Simulation summary

formula	space group	case	theory	remark	result	lab value
CdHgO8W2	#3	-	r²SCAN	doubtful: it includes the strain energy of another functional's geometry	energy of formation -1.9 eV/atom	-
cubic perovskite AlBiO3	-	-	vdW-DF	doubtful	hole mass (harmonic mean over directions) 1.402 m_e	-
Si4W3Zr2	#12	-	LDA	-	density of states within about 0.2 eV of the Fermi level 0.567 states/eV per atom	-
AgI	F-43m	-	r²SCAN	-	computed band gap 1.8 eV	band gap 2.8 eV (zincblende)
rock-salt zirconium monocarbide	-	uniaxial strain ∥ [001]: +4.5%, transverse dimensions constant	LDA	-	lowest optical phonon at the zone centre (negative if imaginary) 325.0 cm⁻¹	-
GeN8Si5	#6	biaxially strained by +1.6% in the (001) plane	PBEsol	-	mean in-plane stress, positive in tension 6.801 GPa	-
CuPt-ordered As2GaIn	#160	-	PBE	doubtful: it includes the strain energy of another functional's geometry	energy of formation -0.3 eV/atom	-
B3CaMnO7	#67	-	PBE+U	-	largest spin moment on one atom 3.880 μB	-
sodium hexafluorobismuthate	#148	-	SCAN	-	computed smallest direct gap 3.821 eV	-
Co2Ge2Sn5Y3	#65	-	PBE	-	energy of formation -0.5 eV/atom	-
mercury(I) nitrate	#160	-	PBEsol	-	elastic constant C33 27.08 GPa; elastic constant C44 3.41 GPa; Poisson's ratio (Hill average) 0.410; longitudinal speed of sound in a polycrystal 2.401 km/s; transverse speed of sound in a polycrystal 0.937 km/s; elastic Debye temperature 132.1 K	-
MnGeS2	C2/m	-0.5% biaxial strain in the (001) plane	PBE	-	longest distance from Ge to its first shell of neighbours 2.712 Å; strain normal to the (001) plane 0.427 %	-
R8 elemental silicon	#148	biaxially strained by -0.5% in the (0001) plane	PBEsol	-	computed band gap 0.0 eV	unstrained Si (phase not stated): band gap 1.12 eV (near room temperature)
SSeZn2	#160	-0.8% axial strain in the [0001] direction	PBEsol	without LO-TO splitting	top optical phonon 305 cm-1	-
GeSSeSn	-	atomically thin sheet, uniaxial strain εxx = +1%, x ∥ shortest lattice vector	HSE06@PBE	-	ionization energy 4.9 eV	-
AlIn3N4	#6	biaxially strained by +1.5% in the (100) plane	r2SCAN+D4	-	mean electron mass 0.10 m_e	-
BCoPd	#69	-	PBE	-	net moment 0.3 μB/atom	-
trigonal Se	P3221	-	PET-OMat-S+D3(BJ) (machine-learned potential)	-	volume 25 Å³/atom	volume 26.10 Å³/atom (diffraction)
RbVMnO6	Imma	+1.5% biaxial strain in the (100) plane	LDA	-	longest distance from Mn to its first shell of neighbours 1.793 Å; strain normal to the (100) plane -0.799 %	-
SSeTe2Zn4	#25	-	LDA	-	energy of formation -0.6 eV/atom	-
Al4AsP3	#115	-	PET-OMat-S+D3(BJ) (machine-learned potential)	without LO-TO splitting	top optical phonon 468 cm-1	-
c-boron nitride	-	biaxially strained by +3% in the (111) plane	r²SCAN	-	volume 6 Å³/atom	unstrained BN (F-43m): volume 5.91 Å³/atom (diffraction)
Pb6S5Se	#12	biaxially strained by +0.75% in the (010) plane	LDA	-	energy relative to the unstrained cell 0.808 meV/atom; mean in-plane stress, positive in tension 0.766 GPa	-
NaKNb2O6	R3	at 2 GPa	PBEsol	-	volume 12 Å³/atom	-
Pb4S2SeTe	#65	-	r2SCAN0	-	computed smallest direct gap 1.300 eV	-
zinc germanium dinitride	#14	+1.5% (001) biaxial strain, out-of-plane dimension fixed	MACE-MPA-0 (machine-learned potential)	-	energy relative to the unstrained cell 5.662 meV/atom; mean in-plane stress, positive in tension 4.683 GPa	-
GaGe2SbTe5	#156	biaxially strained by -0.8% in the (0001) plane	rev-vdW-DF2	-	strain normal to the (0001) plane 0.900 %	-
O3SiSn	#13	-	SevenNet-l3i5 (machine-learned potential)	-	energy of formation -2.1 eV/atom	-
Cu2Li	#191	-	PBE	-	density of states within about 0.2 eV of the Fermi level 0.289 states/eV per atom; mean Fermi velocity 9.777 10⁵ m/s	-
TaPtSe2Te2	P2/m	-	PBE+D3(BJ)	-	energy of formation -0.3 eV/atom	-
N2NbOSc	#65	-	HSEsol	-	computed smallest direct gap 2.596 eV	-
Al2NP	P3m1	-	LDA	without LO-TO splitting	top optical phonon 652 cm-1	-